TiBr2 [P-3m1] | vdW-DF-cx | lattice parameter along the a axis: 3.557 Å | c: 6.530 Å; vs experimental value: a = 3.629, c = 6.492 Å (CdI2 type)
rhombohedral bismuth triselenide [R3̄m, rhombohedral] | DFT (PBE) | longitudinal sound velocity: 1.77 km s⁻¹ | transverse sound velocity vt: 1.06 km s⁻¹ | Debye temperature: 69.3 K; vs experimental value: Debye temperature 180 K
tetragonal potassium hyperoxide [I4/mmm, tetragonal] | r2SCAN+rVV10 | total magnetic moment per atom: 0.33 Bohr magnetons per atom
AgNbO3 [Pbcm], on the r2SCAN structure | G0W0 from PBE | theoretical min. direct gap: 3.33 eV; vs experimental value: optical gap 2.8 eV (roughly, at an unstated temperature, by optical absorption, on a polycrystal)
CdI2-type germanium(II) iodide, on the r2SCAN+rVV10 structure | HSE06 with spin-orbit coupling | theoretical VBM–CBM gap: 2.43 eV; vs experimental value: band gap 2.59 eV (optical measurement)
β-magnesium molybdate | PBE0 | V/N: 13.4 A^3/atom; vs experimental value: volume 13.23 Å³/atom (293 K, diffraction)
KAg₁₁V₄O₁₆ [Pbca, orthorhombic] | HSEsol | V/N: 14.2 A^3/atom
TlPbI₃ (thallium lead triiodide) [Cmcm, orthorhombic] | DFT (PBEsol) | unit-cell edge length b: 14.868 Å | c: 11.673 Å; vs experimental value: a = 4.625, b = 14.885, c = 11.857 Å (diffraction, on the paper's own axes)
spinel CdCr2O4 [Fd-3m] | r2SCAN+U | total magnetic moment per atom: 0.86 Bohr magnetons per atom
CsSc(SeO₃)₂ [Pnma, orthorhombic], on the r2SCAN structure | HISS | theoretical VBM–CBM gap: 6.61 eV; vs experimental value: optical gap 5.2 eV (298 K, UV-vis diffuse reflectance)
rock-salt BaTe [Fm-3m] | r2SCAN+D4 | ΔEf: -2.12 eV/atom; vs experimental value: formation enthalpy -266 kJ/mol (NaCl type (B1), 298 K)
α-tristrontium phosphate [R3̄m, rhombohedral] | AM05 | shear modulus (isotropic average): 42.4 GPa | orientation-averaged Young's modulus: 109 GPa | isotropic transverse contraction ratio: 0.289 | second-order elastic constant C11: 142 GPa | second-order elastic constant C12: 61.1 GPa | second-order elastic constant C13: 48.8 GPa
scheelite-type potassium metaperiodate | PBE0 | lattice parameter along the a axis: 5.816 Å | c: 12.671 Å; vs experimental value: a = 5.75, c = 12.63 Å (tetragonal)
half-Heusler titanium cobalt antimonide | r2SCAN+rVV10 | longitudinal sound velocity: 5.99 km s⁻¹ | transverse sound velocity vt: 3.37 km s⁻¹ | Debye temperature: 437 K; vs experimental value: longitudinal speed of sound 5.691 km/s (half-Heusler, ceramic), transverse speed of sound 3.23 km/s (half-Heusler, ceramic), Debye temperature 417 K (half-Heusler, from elastic constants, sound velocity measurement)
Be₄Si₂O₇(OH)₂ [Cmc2₁, orthorhombic] | HSEsol | second-order elastic constant C33: 236 GPa | second-order elastic constant C44: 95.0 GPa | second-order elastic constant C66: 65.2 GPa
Ba₆Al₄(B₆O₁₃)(B₆O₁₄)(BO₃)₂ [P1̄, triclinic] | DFT-LDA | ΔEf: -3.06 eV/atom